DFT results

formula; space group; system; functional; result; measured
rock-salt strontium telluride; -; under biaxial strain of +3% in the (001) plane; GGA-PBE; "lowest Γ-point phonon frequency excluding acoustic modes (imaginary reported as negative) 86.35 cm^-1; average electronic part of the relative permittivity 5.823"; -
SnGeS4; -; sheet; WC; ionisation energy 6.88 eV; -
HgS₂Zn; P3m1; -; DFT-LDA; "a 3.911 Å; lattice parameter c 26.07 Å; ρ_calc 6.348 g cm⁻³; mean nearest-neighbour distance 2.361 Å; smallest first-neighbour distance of mercury 2.470 Å; maximum distance from Hg to its first-shell neighbors 2.501 Å"; -
SnSiO4; C2/m; +1% biaxial strain in the (100) plane; GGA-PBEsol; calculated E_gap 2.69 eV; -
Mo₃NbS₇Se; P3m1; +1% equibiaxial strain in (0001), other strain components zero; PBE+D3(BJ); "mean nearest-neighbour distance 2.434 Å; smallest first-neighbour distance of niobium 2.450 Å; maximum distance from Nb to its first-shell neighbors 2.451 Å"; -
cobalt; Fm3̄m; under biaxial strain of +2.4% in the (001) plane; GGA-PBEsol; cell volume per atom 10.6 Å^3/atom; unstrained Co (Fm-3m): volume = 11.17 Å³/atom (diffraction)
O₉Pb₃SnTi₂; P4mm; -; SevenNet-l3i5 (machine-learned potential); "modulus of rigidity (Hill average) 19.77 GPa; polycrystalline Young's modulus (Hill) 53.88 GPa; stiffness matrix element C11 169.7 GPa; stiffness matrix element C12 85.35 GPa; stiffness matrix element C13 47.86 GPa; stiffness matrix element C33 47.74 GPa"; -
BaGeO3; P63mc; -; MACE-MPA-0 (machine-learned potential); "modulus of rigidity (Hill average) 26.70 GPa; polycrystalline Young's modulus (Hill) 67.95 GPa; relative energy vs. the P63/mmc polymorph -7.28 meV atom⁻¹; isotropic Poisson ratio (VRH) 0.273"; -
AsCuH₂O₄; Pna2₁; under uniaxial strain of -0.5% in the [010] direction; PET-OMAD-S (machine-learned potential); cell volume per atom 12.1 Å^3/atom; -
MgScSe2I; I-4m2; -; GGA-PBEsol; electron effective mass m* 0.59 m₀; -
Cd₉Ga₃V₂; P3̄m1; -; GGA-PBE; magnetic moment 0.00 μB per atom; -
MoReSe₄; P6̄m2; -; PBE+rVV10L; N(E) within ~0.2 eV of EF 0.545 states/eV per atom; -